Computed values

| crystal | symmetry | case | method | remark | result | observed |
|---|---|---|---|---|---|---|
| BaCu₂O₂ | I4₁/amd, No. 141 | under +4.5% shear between [001] and [100] | r2SCAN | - | theoretical energy gap 1.55 eV | - |
| YScCu2Ga2 | P-3m1 | - | PBEsol | - | ρ(300 K) 26.2 uOhm cm | - |
| RuZnGa2 | P4/mmm | - | HSE06 | - | theoretical energy gap 0.00 eV | - |
| RuIr3 | Cmmm | - | LDA | - | near-Fermi-level density of states (DOS, window half-width ≈ 0.2 eV) 0.907 states/eV per atom; average Fermi velocity 6.490 10⁵ m/s | - |
| NiAs-type IrSn | P6₃/mmc, No. 194 | under 6 GPa | optB86b-vdW | - | theoretical energy gap 0.00 eV | - |
| CsRbZnTe | F-43m | - | WC | - | average electron effective mass 0.30 m₀ | - |
| K₂MgGeO₄ | I4̄, No. 82 | - | r²SCAN+D3(BJ) | - | static dielectric constant 7.8 | - |
| TiZrSn₂Sb₂ | P4mm, No. 99 | - | r²SCAN+D3(BJ)-ATM | - | mean atomic volume 22.6 Å³ per atom | - |
| CaSn₅Te₆ | C2/m, No. 12 | - | PET-OMat-S (machine-learned potential) | - | mean atomic volume 33.1 Å³ per atom | - |
| CdHe₂HfF₆ | Fm3̄m, No. 225 | at the lattice parameters of CdHe₂TiF₆ | HSE06 | without LO-TO splitting | top zone-centre optical mode 739 cm-1 | - |
| CuAu-I-type PtMn | - | uniaxially strained by +1.6% along [001], zero transverse strain | r2SCAN | - | magnetic moment per atom 0.00 μ_B/atom | - |
| Hf₂ZnN | R3̄m, No. 166 | - | r2SCAN | - | near-Fermi-level density of states (DOS, window half-width ≈ 0.2 eV) 0.353 states/eV per atom; average Fermi velocity 4.799 10⁵ m/s; G_VRH 93.99 GPa; Hill Young's modulus EH 234.1 GPa; elastic constant C11 307.8 GPa; elastic constant C12 66.10 GPa | - |
| antiperovskite Co₃PdN | - | - | BEEF-vdW | - | near-Fermi-level density of states (DOS, window half-width ≈ 0.2 eV) 1.058 states/eV per atom; spin polarisation in the vicinity of the Fermi level -73.47 %; maximum local spin moment 1.644 Bohr magnetons | Co3PdN (Pm-3m): ordered moment 1.2 μB (film, for Co, magnetometry) |
| ZrSiC₂ | P3m1, No. 156 | - | PET-OMat-S+D3(BJ) (machine-learned potential) | - | formation energy per atom -0.02 eV per atom | - |
| Ga₄PAs₃ | I4̄2m, No. 121 | - | r²SCAN+D3(BJ) | - | theoretical minimum direct energy gap 1.349 eV | Ga4PAs3 (alloy, F-43m): band gap 1.72 eV (film, photoluminescence) |
| ZnSiS₃ | R3̄, No. 148 | - | HSE06 | - | elastic constant C13 3.77 GPa; elastic constant C33 12.29 GPa; elastic constant C44 2.44 GPa; Poisson's ratio (Voigt–Reuss–Hill average) 0.272 | - |
| BeZnSi₂Sb₃P | P1, No. 1 | - | r²SCAN+SOC | doubtful: it includes the strain energy of another functional's geometry | formation energy per atom -0.06 eV per atom | - |
| Ge₅Si₃ | Pm, No. 6 | under biaxial strain of +2.4% in the (001) plane | MACE-MPA-0 (machine-learned potential) | without LO-TO splitting | top zone-centre optical mode 319 cm-1 | - |
| Ag₂PdF₃Br | Amm2, No. 38 | - | vdW-DF-cx | - | theoretical minimum direct energy gap 0.605 eV | - |
| Cu₂Si | P4/nmm, No. 129 | - | r2SCAN | - | formation energy per atom 0.05 eV per atom | - |
| GaAl4N5 | Immm | at 9 GPa | PET-OMat-S (machine-learned potential) | - | average lattice thermal conductivity at 300 K 28.96 W/(m·K); lattice thermal conductivity (κxx + κyy + κzz)/3 at 300 K with one isotope per element 29.14 W/(m·K) | - |
| NbNiB₄ | Cmmm, No. 65 | - | PBEsol | - | mean atomic volume 8.3 Å³ per atom | - |
| ScBiAs₂O₈ | Pnc2, No. 30 | - | PBEsol | - | one-third of the trace of the high-frequency dielectric tensor 5.037; n_avg (long-wavelength limit, mean over directions) 2.244 | - |
| In₄BAs₂PSb₂ | Cm, No. 8 | under biaxial strain of -0.8% in the (001) plane | r2SCAN | without LO-TO splitting | top zone-centre optical mode 572 cm-1 | - |
| HgSnS₂ | R3̄m, No. 166 | - | r2SCAN | - | mean atomic volume 22.6 Å³ per atom | - |
| Cs₂AgCl₇ | I4/mmm, No. 139 | - | r2SCAN | - | formation energy per atom -1.18 eV per atom | - |
| LaPdMnGe₂ | I4̄m2, No. 119 | under 5 GPa | r2SCAN | - | softest optical mode frequency at q = 0 (negative if unstable) 81.74 cm-1 | - |
| InAlPSb | R3m, No. 160 | +2.4% [11̄00] uniaxial strain | PBEsol0 | - | theoretical energy gap 0.62 eV | - |
| Rh₂PdZn₃ | P4/mmm, No. 123 | under biaxial strain of +1% in the (100) plane | PET-OMat-S (machine-learned potential) | without LO-TO splitting | top zone-centre optical mode 211 cm-1 | - |
| In₂GaAlSb₃As | P1, No. 1 | under biaxial strain of +1% in the (001) plane | r2SCAN | - | theoretical energy gap 0.40 eV | - |
| WSi2 | Fddd | - | r2SCAN | - | mean atomic volume 13.4 Å³ per atom | WSi2 (I4/mmm): volume 13.48 Å³/atom (diffraction) |
| Fe₅NiGa₂ | I4/mmm, No. 139 | under biaxial strain of -3% in the (100) plane | r²SCAN+rVV10 | - | mean atomic volume 11.4 Å³ per atom | - |